First-principles data

Task: estimate the r2SCAN result for the (010) weberite Ca2Sb2O7 surface (against: GaN) (remark: a learned potential puts a cut that couldn't be used 0.31 J/m² lower).
Answer: semilocal ionisation energy 5.26 eV and semilocal electron affinity 2.46 eV

Task: estimate the r2SCAN+rVV10 result for the (001) Ca4N2S surface in Pnma, orthorhombic.
Answer: semilocal ionisation energy 2.59 eV and semilocal electron affinity 0.19 eV

Q: What does r2SCAN+rVV10 give for the (11-20) surface of ilmenite-type ZnSnO3 in R-3?
A: The semilocal ionisation energy is 8.07 eV and the semilocal electron affinity is 5.89 eV.

Task: estimate the r2SCAN+rVV10 result for the (010) Sr2Ge surface in Pnma, orthorhombic.
Answer: semilocal ionisation energy 2.94 eV and semilocal electron affinity 2.33 eV

Task: estimate the r2SCAN+U result for the (0001) MgNi4O8 surface in R-3m, rhombohedral (atoms: as cut, against: GaAs).
Answer: semilocal ionisation energy 3.87 eV, semilocal electron affinity 3.09 eV, barrier for electrons from GaAs without a hybrid 1.06 eV, barrier for holes from GaAs without a hybrid -1.24 eV and limiting barrier from GaAs without a hybrid -1.24 eV

When the (10-10) surface of GaN (P63mc) is measured, the electron affinity is 4.06 eV ((10-10) face, scanning tunnelling spectroscopy in vacuum). When GaN (P63mc) is measured, the ionisation energy is 7.5 eV (p-type; sum of electron affinity and band gap).
Task: estimate the r2SCAN+rVV10 result for the (10-10) surface of wurtzite GaN in P63mc (against: CdTe).
Answer: semilocal ionisation energy 6.01 eV and semilocal electron affinity 3.69 eV

Q: What does r2SCAN+rVV10 give for the (0001) surface of CaCrTeO6 in P312?
A: The semilocal ionisation energy is 4.43 eV and the semilocal electron affinity is 3.59 eV.

Q: What does r2SCAN+rVV10 give for the (010) SrCuScTe3 surface in Cmcm, orthorhombic (atoms: as cut)?
A: The semilocal ionisation energy is 2.49 eV and the semilocal electron affinity is 2.02 eV.

Q: What does r2SCAN give for the (110) surface of ScGaN2 in Pmc21 (atoms: as cut)?
A: The semilocal ionisation energy is 5.04 eV and the semilocal electron affinity is 2.15 eV.

Q: What does r2SCAN+rVV10 give for the (111) surface of Cu2ZnSiTe2Se2 in C2 (remark: from the mean of two faces 0.5 eV apart)?
A: The semilocal ionisation energy is 5.44 eV and the semilocal electron affinity is 4.53 eV.

Q: What does r2SCAN give for the (112) Zr3SiO8 surface in I-42m, tetragonal (against: GaAs) (remark: from the mean of two faces 1.0 eV apart)?
A: The semilocal ionisation energy is 7.88 eV and the semilocal electron affinity is 3.34 eV.

Task: estimate the r2SCAN+rVV10 result for the (100) surface of C2N2 in Pbca (atoms: as cut, against: Si).
Answer: semilocal ionisation energy 9.94 eV and semilocal electron affinity 5.10 eV

Task: estimate the r2SCAN+rVV10 result for the (112) surface of Cu2BeSiS4 in I-4 (remark: from the mean of two faces 0.9 eV apart).
Answer: semilocal ionisation energy 6.37 eV and semilocal electron affinity 4.26 eV

Task: estimate the r2SCAN result for the (110) surface of Ba3CrO6 in Cmc21 (atoms: as cut, against: InP).
Answer: semilocal ionisation energy 3.92 eV, semilocal electron affinity 2.98 eV, barrier for electrons from InP without a hybrid 1.35 eV, barrier for holes from InP without a hybrid -1.44 eV and limiting barrier from InP without a hybrid -1.44 eV

Task: estimate the r2SCAN+rVV10 result for the (100) surface of Ag2GeSeS2 in Cmc21 (atoms: as cut).
Answer: semilocal ionisation energy 5.04 eV and semilocal electron affinity 4.14 eV

Task: estimate the r2SCAN+rVV10 result for the (102) CuHg2GaS4 surface in I-42m, tetragonal.
Answer: semilocal ionisation energy 5.42 eV and semilocal electron affinity 5.16 eV

Task: estimate the r2SCAN+rVV10 result for the (010) Ba2ZnSi2O7 surface in C2/c, monoclinic (atoms: as cut).
Answer: semilocal ionisation energy 2.50 eV and semilocal electron affinity -2.26 eV

Q: What does r2SCAN give for the (010) Sn2Ta2O7 surface in Cmc2_1, orthorhombic?
A: The semilocal ionisation energy is 6.30 eV and the semilocal electron affinity is 4.21 eV.

Q: What does r2SCAN+rVV10 give for the (11-4) surface of CdGa4Sb4Se in Cm?
A: The semilocal ionisation energy is 4.80 eV and the semilocal electron affinity is 4.29 eV.

Task: estimate the r2SCAN result for the (11-1) HfZrO4 surface in P2_1/c, monoclinic.
Answer: semilocal ionisation energy 7.67 eV and semilocal electron affinity 3.40 eV

Task: estimate the r2SCAN+rVV10 result for the (100) Bi2S3 surface in Pnma, orthorhombic.
Answer: semilocal ionisation energy 5.75 eV and semilocal electron affinity 4.24 eV

Q: What does r2SCAN+rVV10 give for the (10-14) LiScS2 surface in R-3m, rhombohedral (against: Si)?
A: The semilocal ionisation energy is 5.68 eV and the semilocal electron affinity is 3.86 eV.

Q: What does r2SCAN give for the (100) surface of ZrSi2O6 in C2/c (against: InP)?
A: The semilocal ionisation energy is 8.76 eV and the semilocal electron affinity is 3.17 eV.

Task: estimate the r2SCAN+rVV10 result for the (001) BaSiN2 surface in Cmce, orthorhombic.
Answer: semilocal ionisation energy 3.59 eV and semilocal electron affinity 0.19 eV

Task: estimate the r2SCAN+rVV10 result for the (110) surface of BaCa2(CO3)2F2 in Cmcm (atoms: as cut).
Answer: semilocal ionisation energy 4.14 eV and semilocal electron affinity -1.25 eV

Q: What does r2SCAN+rVV10 give for the (100) CsNaTe surface in P4/nmm, tetragonal?
A: The semilocal ionisation energy is 3.97 eV and the semilocal electron affinity is 1.24 eV.

Q: What does r2SCAN give for the (001) orthorhombic BaSiO3 surface (atoms: as cut)?
A: The semilocal ionisation energy is 5.33 eV and the semilocal electron affinity is -0.03 eV.

Task: estimate the r2SCAN+rVV10 result for the (0001) Cs3ScV2O8 surface in P-3m1, trigonal (atoms: as cut).
Answer: semilocal ionisation energy 4.72 eV and semilocal electron affinity 1.18 eV

When Y2O3 (Ia-3) is measured, the electron affinity is 1.84 eV.
Q: What does r2SCAN+rVV10 give for the (010) surface of monoclinic Y2O3 in C2/m?
A: The semilocal ionisation energy is 5.01 eV and the semilocal electron affinity is 0.44 eV.

Task: estimate the r2SCAN+rVV10 result for the (010) CsTmHgS3 surface in Cmcm, orthorhombic (atoms: as cut) (remark: 4f levels left out).
Answer: semilocal ionisation energy 2.85 eV and semilocal electron affinity 0.41 eV

Task: estimate the r2SCAN+rVV10 result for the (100) CoSbS surface in P2_13, cubic (atoms: as cut).
Answer: semilocal ionisation energy 5.50 eV and semilocal electron affinity 4.69 eV

Q: What does r2SCAN+rVV10 give for the (100) Ba3In2O5Cl2 surface in I4/mmm, tetragonal (atoms: as cut, against: CdTe)?
A: The semilocal ionisation energy is 4.31 eV and the semilocal electron affinity is 2.08 eV.